Computed values

rhombohedral O3 Zn1 Zr1 (R3c) by PBE+U => cell volume per atom 12 Å^3/atom
cubic Li1 Pd7 (Fm3̄m) by DFT (PBE) => cell volume per atom 15 Å^3/atom
layered perovskite Sr2RuO4 (I4/mmm), +1.6% biaxial strain in the (001) plane by DFT (PBE) => cell volume per atom 14 Å^3/atom [lab value: unstrained Sr2RuO4 (I4/mmm): volume = 13.75 Å³/atom (diffraction)]
tetragonal Br6 Cs2 Hg1 In1 (P4/mmm) by optB88-vdW => cell volume per atom 35 Å^3/atom
monoclinic Ga2 In3 N6 Sc1 (C2/m) by r2SCAN meta-GGA => cell volume per atom 11 Å^3/atom
L12 MnPt₃ by r2SCAN meta-GGA => cell volume per atom 15 Å^3/atom [lab value: volume = 14.83 Å³/atom (diffraction)]
trigonal ordered Sc₀.₅Ga₀.₅N (P3m1) by DFT (PBE) => cell volume per atom 13 Å^3/atom
monoclinic Al1 Cu2 O4 Sc1 (C2/m) by MACE-MPA-0 (machine-learned potential) => cell volume per atom 12 Å^3/atom
Cs2Tl2Br3Cl3 (Fmm2), -1.6% uniaxial strain along [010] by DFT (PBEsol) => cell volume per atom 36 Å^3/atom
MgZnSe2 (P3m1), -1.6% biaxial strain in the (0001) plane by DFT (PBEsol) => cell volume per atom 24 Å^3/atom
cubic Sb2 Zn3 (Pn3̄m), pressurized to 4.5 GPa by r2SCAN meta-GGA => cell volume per atom 23 Å^3/atom
cubic Lu3 Ni4 Sb4 Y1 (P4̄3m), pressurized to 12 GPa by r2SCAN meta-GGA => cell volume per atom 19 Å^3/atom
rock-salt AgCl (Fm-3m), started as rocksalt by DFT (PBE) => cell volume per atom 22 Å^3/atom [lab value: volume = 21.33 Å³/atom (diffraction)]
AlB2N2P (Cm), -1.5% uniaxial strain along [001] by DFT-LDA => cell volume per atom 12 Å^3/atom
wurtzite InP (P63mc) by DFT (PBE) => cell volume per atom 26 Å^3/atom [lab value: InP (F-43m): volume = 25.03 Å³/atom (diffraction)]
Hg4Zn4S5Se3 (Cm), +3% uniaxial strain along [100] by MACE-MPA-0 (machine-learned potential) => cell volume per atom 25 Å^3/atom